PET-OMAD-S (machine-learned potential) predicts that Mg2AgZn (Fm-3m) has a lowest zone-center optical phonon frequency (negative if imaginary) of 92.41 cm^-1.

PET-MAD-S 1.6 (machine-learned potential) gives monoclinic ordered CdS0.75Te0.25 (Cm, monoclinic) a Hill-averaged shear modulus G_H of 14.46 GPa, a polycrystalline Young's modulus (Hill) of 39.71 GPa, a Hill-averaged Poisson ratio of 0.373, a v_L (polycrystal) of 3.757 km s⁻¹, a v_t (polycrystal) of 1.689 km s⁻¹ and a Debye characteristic temperature from elastic data of 187.7 K.

rev-vdW-DF2 predicts that orthorhombic Al6TaTi (Cmmm, orthorhombic) (-1.5% biaxial strain in the (010) plane) has an electronic density of states near the Fermi level (within about 0.2 eV) of 0.273 states/eV per atom.

r2SCAN predicts that monoclinic Ti3Hf3N4O6 (Cm, monoclinic) has a heat of formation of -2.85 eV/atom.

SevenNet-l3i5 (machine-learned potential) predicts that cubic GeTiO3 (remark: without LO-TO splitting) has a highest phonon wavenumber at q = 0 (without LO–TO splitting) of 556 cm^-1.

Stillinger-Weber (force field) gives trigonal Zn3Hg3S5Se (P3m1, trigonal) (remark: without LO-TO splitting) a highest phonon wavenumber at q = 0 (without LO–TO splitting) of 447 cm^-1.

HSEsol predicts that BaAl2HfO6 (P4/mmm) has a calculated band-gap energy of 3.44 eV.

r²SCAN+rVV10 predicts that alpha-quartz SiO2 (P3_121, trigonal) (-1.5% biaxial strain in the (0001) plane) (remark: doubtful) has a direction-averaged hole mass m_h (harmonic mean) of 3.382 mₑ.

PBEsol gives orthorhombic ordered Ta0.5Nb0.5Al3 (Cmmm, orthorhombic) a first-shell Al bond distance (max.) of 2.866 Å.

LDA (VWN) gives tetragonal Al2NiRu (P4/mmm, tetragonal) (+2% biaxial strain in the (110) plane, other dimensions held) an electronic density of states near the Fermi level (within about 0.2 eV) of 0.357 states/eV per atom and an average electron speed at the Fermi level of 5.254 10⁵ m/s.

PET-MAD-S 1.6 (machine-learned potential) gives ZrAs (Fm-3m) (remark: without LO-TO splitting) a highest phonon wavenumber at q = 0 (without LO–TO splitting) of 224 cm^-1.

PBE gives tetragonal Ca2NaSb3O10 (P4/mmm, tetragonal) (remark: doubtful) an electronic density of states near the Fermi level (within about 0.4 eV) of 0.044 states/eV per atom.

LDA gives orthorhombic HCrSe2 (Cmcm, orthorhombic) a calculated band-gap energy of 0.00 eV.

PBE predicts that monoclinic Zn2GeSiN4 (Pc, monoclinic) (-1% uniaxial strain along [001]) has a direction-averaged hole mass m_h (harmonic mean) of 1.099 mₑ, a strain energy E_s of 0.892 meV per atom and a uniaxial normal stress (compression negative) of -2.469 GPa.

PBEsol gives tetragonal Sn4Ag4LaGd (P4mm, tetragonal) (-1% biaxial strain in the (110) plane) (remark: doubtful) an electronic density of states near the Fermi level (within about 0.2 eV) of 0.553 states/eV per atom and a spin polarisation near the Fermi level of -29.94 %.

PBE predicts that orthorhombic HgZn2MgSe4 (Pmm2, orthorhombic) has a lowest zone-center optical phonon frequency (negative if imaginary) of 28.25 cm^-1.

r2SCAN predicts that rhombohedral ordered PbS0.75Se0.25 (R-3m, rhombohedral) has a cell volume per atom of 27.3 Å3/atom.

PBE gives Al7As4Sb3 (R3m) (-0.5% biaxial strain in the (0001) plane) a calculated band-gap energy of 0.51 eV. As measured, Al7As4Sb3 (alloy, F-43m) has a band gap of 1.64 eV (film, photocurrent spectrum).

mBJ gives InSc5N6 (Cm) a conduction-band effective mass of 0.72 mₑ.

PBE gives orthorhombic ordered Hf0.5Ti0.5Ge (Pmma, orthorhombic) (+3% biaxial strain in the (001) plane) an electronic density of states near the Fermi level (within about 0.2 eV) of 0.474 states/eV per atom.

SCAN gives Hf3SiO8 (Immm) a calculated band-gap energy of 3.31 eV.

HSE06 predicts that ScGaSi2O7 (C2) has a calculated band-gap energy of 5.85 eV.

vdW-DF-cx predicts that tetragonal PbMgO2 (P4/nmm, tetragonal) has a heat of formation of -1.79 eV/atom.

r2SCAN predicts that tetragonal LaOCl (P4/nmm) has a conduction-band effective mass of 0.80 mₑ.